Calculated properties

Q: What does PBEsol give for SrZnGa2Sn [Imm2]?
A: The ρ_calc is 6.151 g/cc, the mean nearest-neighbour (NN) spacing is 2.727 Å, the a-axis lattice constant is 4.457 Å, the b-axis lattice constant is 4.536 Å, the c is 10.98 Å and the ⟨dNN⟩ (Zn site, 5-fold coordination) is 2.636 Å.

Task: estimate the WC result for NaCdTeI [R3m].
Answer: atomic volume 31 Å³/atom

Task: estimate the r²SCAN result for Ca4AuCu [I422] (+1% biaxial strain in the (001) plane).
Answer: atomic volume 29 Å³/atom

Q: What does HSE06 give for CdZnPb2As4 [I-4]?
A: The formation energy per atom is -0.1 eV per atom.

Q: What does HISS give for Mo2WRu3Ni6 [C2/m] (-2.4% biaxial strain in the (001) plane)?
A: The calculated energy band gap is 0.0 eV.

In experiments on unstrained PdCoO2 (delafossite, R-3m), the band gap is 0 eV (metallic, no gap).
Q: What does LDA give for delafossite PdCoO2 [R-3m] (-1.2% biaxial strain in the (0001) plane)?
A: The calculated energy band gap is 0.0 eV.

Task: estimate the PET-OMat-S (machine-learned potential) result for Hf2AgNi3Al2 [P-4m2] (remark: without LO-TO splitting).
Answer: highest-frequency Γ mode without LO–TO splitting 283 cm⁻¹

In the lab, ZnSnP2 (chalcopyrite, I-42d) shows a band gap of 1.45 eV (300 K, direct, undoped).
Q: What does HSE06 give for ZnSnP2 [P-4m2] (+1.6% biaxial strain in the (001) plane)?
A: The calculated energy band gap is 1.2 eV.